DFT results

1. V6MoAl [Amm2]: GGA-PBEsol density of states N(E) averaged over approximately EF ± 0.4 eV 1.086 states/eV per atom
2. TiWCoPt [Pmmm], Ta_Ti, 1 in 8: HSE substitutional energy 0.1 eV
3. MnFe3Co3 [Fmm2]: r²SCAN (remark: doubtful) K0 161 GPa
4. Ag2In, (101) film, about 8 Å thick ({610} on the underlying cubic axes), with Bi for the outermost In: GGA-PBEsol vacuum work function 4.2 eV
5. Yb8AlPt7Bi8 [Fmm2], close pair: r²SCAN (remark: doubtful) density of states N(E) averaged over approximately EF ± 0.4 eV 5.441 states/eV per atom, defect–defect interaction energy (negative if attractive) 0.131 eV
6. Sb2SnSe5 [P1]: HSE06+D3 average volume per atom 35 Å³ per atom
7. Co3PtNi2, (100) surface slab, about 11 Å thick (on the ordered crystal's own axes), with Fe for the outermost Ni: r²SCAN calculated Eg 0.0 eV
8. Au3Sb2, (0001) film, about 8 Å thick, with Ni for the outermost Au: GGA-PBEsol density of states N(E) averaged over approximately EF ± 0.2 eV 0.711 states/eV per atom
9. CuSn2As3 [Cc], (010) surface, 6.2 Å film: optPBE-vdW calculated Eg 0.0 eV
10. ScFe4Ga [F-43m], Nb_Sc, 1 in 4: GGA-PBEsol (remark: doubtful) net spin magnetisation per cell 23.48 μB
11. Y2Cu2Te [P-6m2]: GGA-PBEsol density of states N(E) averaged over approximately EF ± 0.4 eV 0.621 states/eV per atom
12. InSb2S4F [C2/m]: r2SCAN+D3(BJ) average distance between F and its 2 nearest neighbours 2.261 Å
13. NbCo3 [Pmmn]: MACE-MPA-0 (machine-learned potential) average volume per atom 12 Å³ per atom
14. orthorhombic BeSiN2 [Pna21], Re substituting for Si, 1 in 8: GGA-PBEsol (remark: doubtful: two programs disagree under PBEsol) max. atomic spin moment ms 0.446 μB
15. MgHg3Te4 [I-42m], Sb_Te, 1 in 16: HSE calculated largest Eg near the Fermi energy 0.570 eV, calculated ε(lowest unoccupied) − ε(highest occupied) 0.000 eV
16. Ag2CdSiS4 [Pmn21], Sn_Si, 1 in 4: LDA calculated largest Eg near the Fermi energy 0.622 eV, calculated ε(lowest unoccupied) − ε(highest occupied) 0.622 eV; vs measured: undoped Ag2CdSiS4 (Pmn21): band gap = 2.56 eV (powder, diffuse reflectance)
17. L21 TiCu2Al, Zr_Ti, 1 in 8: N12 substitutional energy -0.2 eV
18. TaWSSe3 [P-6m2], V substituting for Ta, 1 in 6: HSEsol net spin magnetisation per cell 4.794 μB, max. atomic spin moment ms 1.764 μB
19. BaFeCoP2 [I-4m2], Vac_Fe (q = 0), 25-atom cell: HSE density of states N(E) averaged over approximately EF ± 0.4 eV 0.304 states/eV per atom
20. Ta5W [Cmmm]: vdW-DF density of states N(E) averaged over approximately EF ± 0.2 eV 1.129 states/eV per atom
21. Lu2Cu2In [P4/mbm], (100) surface, 10.9 Å film: MACE-MPA-0 (machine-learned potential) γ_surf 1.1 J/m^2
22. CaLaCd2 [Fm-3m]: AM05 density of states N(E) averaged over approximately EF ± 0.4 eV 0.694 states/eV per atom
23. ZrTa3Ga2 [Fmm2]: BEEF-vdW calculated Eg 0.0 eV
24. Pt3Ag2 [P-3m1], Ir_Pt (next to 3 Ag and 9 Pt), 1 in 21: GGA-PBEsol density of states N(E) averaged over approximately EF ± 0.4 eV 0.829 states/eV per atom